HSE06@PBE predicts that the Al3PAsSb (010) surface (space group Cm) (d_slab = 4.1 Å) has a calculated smallest direct gap of 2.635 eV.
PBE gives neutral V_Sr in SrAg2 (space group Imma) (24-atom simulation cell) a density of states within about 0.4 eV of the Fermi level of 0.357 states/eV per atom.
PBE gives the L10 CoPt (110) surface (d_slab = 3.8 Å) (remark: doubtful: it includes the strain energy of another functional's geometry) a surface energy of 2.31 J/m².
HSE06+D3(BJ) predicts that the (110) surface of CdO (space group F-43m) (10.8 Å film) has a calculated smallest direct gap of 1.497 eV. In experiments on bulk CdO (Fm-3m), the smallest direct gap is 2.28 eV (100 K, thermoreflectance).
PET-OMAD-S (machine-learned potential) predicts that neutral V_Al in Al2NP (space group R-3m) (28-atom cell, μi = μi(pure element)) has a defect formation energy of -0.85 eV.
r2SCAN predicts that galena (PbS) (space group Fm-3m) has a volume of 26.7 Å³ per atom. Experiment gives it a volume of 26.06 Å³/atom (250 K, diffraction).
LDA gives neutral V_Si in HfSiC2 (space group R3m) (28-atom simulation cell) a net spin moment of the cell of 0.001 μB and a largest spin moment on one atom of 0.000 μB.
HSE06 predicts that Sc2In3AlN6 (space group C2/m) has a calculated band gap of 2.68 eV.
r2SCAN predicts that neutral V_B in YRu3B2 (space group P6/mmm) (36-atom cell, μi = μi(pure element)) has a defect formation energy of 2.35 eV.
PET-MAD-S 1.6 (machine-learned potential) predicts that In_Ge (site 4 of 8) in Ge4Si3 (space group Cm) (1-in-24 replacement) has a substitution energy of 0.76 eV.
PBE predicts that the TiMoSi4 (110) surface (space group F222) (d_slab = 8.2 Å) has a density of states within about 0.2 eV of the Fermi level of 0.524 states/eV per atom.
TPSS gives neutral V_Sn in ScLiSn (space group F-43m) (24-atom simulation cell) a density of states within about 0.4 eV of the Fermi level of 0.398 states/eV per atom.
r2SCAN+rVV10 predicts that neutral V_S (site 1 of 3) in Ta2PdS6 (space group C2/m) (27-atom simulation cell) has a density of states within about 0.4 eV of the Fermi level of 0.241 states/eV per atom.
PBEsol gives Cs4Au6S5 (space group P31m) a lattice constant a of 10.24 Å and a lattice constant c of 5.325 Å. Measurements on it find a = 10.243 Å (single crystal, single-crystal X-ray diffraction).
PBE gives the LiZnN (110) surface (space group F-43m) (d_slab = 7.0 Å) a surface energy of 0.90 J/m².
PET-OMAD-S (machine-learned potential) gives the Al3PN2 (110) surface (space group Cmc21) (d_slab = 10.1 Å) a surface energy of 1.35 J/m².
PBE predicts that PbCdSnTe2Se (space group Cm) (remark: doubtful: it includes the strain energy of another functional's geometry) has an energy of mixing from PbCdSnTe3 and PbCdSnSe3 in the Cm structure of 13.86 meV/atom.
r2SCAN gives S_Sb (site 5 of 5) in ordered In0.2Al0.8Sb (space group Cm) (1-in-15 replacement) a lattice constant a of 7.606 Å, a lattice constant b of 4.387 Å, a lattice constant c of 18.27 Å, a mean distance from the doped site to its 4 nearest neighbours of 2.589 Å and a change in volume per atom of -1.298 %.
PBEsol predicts that a sheet of HfZrSe2Te2 (remark: doubtful) has a work function of 4.92 eV.
MACE-MPA-0 (machine-learned potential) predicts that Y2ScAlO6 (space group P-6m2) has a volume of 13.0 Å³ per atom.
rev-vdW-DF2 predicts that CuSnO2 (space group P4mm) has a volume of 16.0 Å³ per atom.
SevenNet-0 (machine-learned potential) gives the (10-11) surface of rhombohedral Bi (space group R-3m) (18.9 Å film) a surface energy of 0.19 J/m². Experiment gives Bi (phase not stated) a mean surface energy of 0.501 J/m² (509 to 518 K).
PBE gives MgZnCd6S3Se5 (space group Cm) a hole mass (harmonic mean over directions) of 0.309 m_e and an energy of mixing from Mg2Cd6S3Se5 and Zn2Cd6S3Se5 in the Cm structure of -0.255 meV/atom.
PBEsol gives neutral C_i in CoAgCu2 (space group Pmm2) (32-atom simulation cell) a largest shift of a host atom of 0.380 Å.
PET-OMat-S (machine-learned potential) predicts that the (010) surface of NbWMo (space group Fmm2) (11.4 Å film) has a surface energy of 2.74 J/m².
PBE gives the Ga2AlNP2 (100) surface (space group Imm2) (d_slab = 5.5 Å) a surface energy of 0.93 J/m².
PBE gives the ordered Hf0.5Ti0.5N (110) surface (space group P4/mmm) (d_slab = 6.6 Å) a surface energy of 1.30 J/m².
r2SCAN gives the (100) surface of CdHgS2 (space group Pca21) (10.8 Å film) a mean distance to the nearest neighbour of 2.479 Å, a distance between the film's outermost nuclei of 8.991 Å and a shortest distance between two atoms of 2.407 Å.
r2SCAN predicts that the (11-20) surface of Hg2STe (space group R3m) (6.6 Å film) has a calculated band gap of 1.01 eV.
PBE predicts that SrBaRhO4 (space group I4mm) (remark: doubtful) has a volume of 14.9 Å³ per atom.
PBEsol predicts that HfZrCoNi3Si4 (space group P2) has a density of states within about 0.4 eV of the Fermi level of 0.586 states/eV per atom, a spin polarisation near the Fermi level of -0.25 %, a largest spin moment on one atom of 0.508 μB and an energy of mixing from Hf2CoNi3Si4 and Zr2CoNi3Si4 in the C222 structure of 0.207 meV/atom.
LDA predicts that the (111) surface of δ-TiH2 (space group Fm-3m) (23.0 Å film) (remark: doubtful: it includes the strain energy of another functional's geometry) has a surface energy of 1.85 J/m².